Simulation summary

ZrTiSi2(100) in Pmn21, t_film = 5.6 Å by PBEsol -> E_vac − EF 3.7 eV
La4BiSb in I4mm by PBE+D3(BJ) -> D(E) averaged from about 0.4 eV below to about 0.4 eV above EF 1.105 states/eV per atom
In2AlP3(11-20) in P3m1, t_film = 8.2 Å by PBEsol+D3 (remark: doubtful: it includes the strain energy of another functional's geometry) -> E_surf 0.9 J/m2
Zr2CS MAX phase in P63/mmc, P-for-C substitution, 1 out of 8 by SevenNet-0 (machine-learned potential) -> ΔE_sub -0.3 eV
Cd3ZnTe4 in P-43m, neutral Cd interstitial, 32-atom cell by PBEsol+D3(BJ) -> calculated widest DOS gap near the Fermi level EF 0.467 eV, calculated energy gap between occupied and unoccupied states 0.467 eV
L10 TiGa(110), t_film = 3.9 Å by PBEsol -> mean nearest-neighbour distance 2.767 Å, height difference between the highest and lowest nuclei in the film 1.974 Å, minimum nearest-neighbour distance 2.764 Å
α-SrSi2(001), t_film = 8.1 Å by HSE06 -> calculated electronic band gap 0.0 eV; vs experimental value: bulk SrSi2 (P4332): band gap 0.04 eV (polycrystal, electrical transport)
In2AlGaO6 in Cm by MACE-MPA-0+D3(BJ) (machine-learned potential) -> cell volume per atom 12 Å^3/atom
fluorite-type PtAl2, neutral Pt vacancy, in the aluminum-rich limit, using a cell of 48 atoms by LAK (remark: doubtful: it includes the strain energy of another functional's geometry) -> defect formation enthalpy ΔHf 1.2 eV
Au2P3 in C2/m, Ag-for-Au substitution (2-fold site), 1 out of 12 by r2SCAN -> ΔE_sub 0.3 eV
Ir3Ge7-type Mo3Sb7, Sn-for-Sb substitution (7-fold site), x_Sn = 7.14% by PBEsol -> D(E) averaged from about 0.4 eV below to about 0.4 eV above EF 0.891 states/eV per atom
14H-CdI2, freestanding sheet, 3-layer by LDA -> ionization potential (IP) 6.4 eV
LuScPt2Bi2 in R3m, Au-for-Pt substitution (next to 4 Bi, 3 Lu and 1 Sc), 1 out of 8 by MACE-MPA-0 (machine-learned potential) -> ΔE_sub 1.2 eV
Li5CuCl6 in P3m1, Na-for-Li substitution (site 2 of 5), 1 out of 15 by MACE-MPA-0+D3(BJ) (machine-learned potential) -> ΔE_sub 0.3 eV
CdZn3S4 in P3m1, As-for-S substitution (site 3 of 4), 1 out of 16 by PBE -> lattice parameter a 3.915 Å, lattice parameter c 13.09 Å, mean dopant–neighbour distance over the 4 closest atoms 2.532 Å, relative variation of the volume per atom 0.650 %
In5As3Sb2(11-20) in R3m, t_film = 4.4 Å by PBEsol -> conduction band minimum below the vacuum level 3.7 eV
MgZn3O4 in P3m1, neutral Zn vacancy (site 1 of 3), 32-atom host supercell by r2SCAN -> mean radial displacement of the defect's first coordination shell (positive outward) 0.181 Å, largest atomic shift in the host crystal 0.257 Å
Cs2SnI6 double perovskite(111), t_film = 20.0 Å by PBE -> calculated electronic band gap 0.3 eV
In4GaAs5 in R3m by PBEsol -> lattice parameter a 4.251 Å, lattice parameter c 52.06 Å
Hf2PtNiSn2(11-20) in R3m, t_film = 8.7 Å by PW91 (remark: doubtful: it includes the strain energy of another functional's geometry) -> E_surf 1.9 J/m2
ZnI2O6 in P3, freestanding sheet, 1 monolayer by SevenNet-l3i5+D3(BJ) (machine-learned potential) -> cleaving energy 0.8 J/m2
Zr3NbC4 in R-3m, Sn substituting for Nb, 1 in 4 by PBEsol -> D(E) averaged from about 0.4 eV below to about 0.4 eV above EF 0.230 states/eV per atom
Ge3Si3N8 in Pm, neutral Ge vacancy (site 2 of 3), 28-atom host supercell by RPBE -> total spin moment per cell 3.998 Bohr magnetons, highest spin magnetic moment among all atomic sites 0.892 Bohr magnetons
GaAlN2 in R3m, Mg-for-Al substitution, 1 out of 7 by PBEsol -> ΔE_sub 3.1 eV